Simulation summary

Calculations on layered LiMoO2 (space group No. 166) with DFT (r2SCAN) yield a lattice parameter a of 2.769 Å, a lattice constant c of 16.07 Å, a density ρ of 6.299 g/cm^3, a ⟨dNN⟩ of 2.069 Å and an avg. distance from Mo to its 6 NNs of 2.119 Å. In the lab, it shows a = 2.866, c = 15.474 Å (neutron powder diffraction).